Calculated properties

TASK gives Ba2Zn [I4/mmm] a D(E) averaged from about 0.4 eV below to about 0.4 eV above EF of 0.824 states/eV per atom.
DFT-r2SCAN predicts that hexagonal ordered TiSe0.5S0.5 [P-6m2, #187] (superlattice, 3/3 stacking) has a V/N of 16.0 Å3/atom.
SOGGA11 predicts that orthorhombic Nb2Mo4Co3Ru3 [Pmm2, #25] (superlattice, 2/2 stacking) (remark: doubtful: it includes the strain energy of another functional's geometry) has an E_form of 0.09 eV/atom.
In the lab, Nb3Rh (Pm-3n) shows a band gap of 0 eV (a metal, no gap). DFT-PBEsol gives Nb3Rh [Pm-3n] a computed band gap Eg of 0.00 eV.
In experiments on AlP (F-43m), the formation enthalpy is -166.5 kJ/mol (single crystal, 298 K). LAK gives B8 AlP an E_form of -0.35 eV/atom.
DFT-PBEsol predicts that cubic PtSi2 [Fm-3m, #225] has a V/N of 16.0 Å3/atom.
DFT-HSE06 predicts that hexagonal ordered FrZn0.5Cd0.5As [P-6m2, #187] (superlattice, 2/2 stacking) has a bulk modulus B0 of 28 GPa.
DFT-HSE06 predicts that hexagonal TaIr3 [P63/mmc, #194] (remark: doubtful: it includes the strain energy of another functional's geometry) has an E_form of -0.85 eV/atom.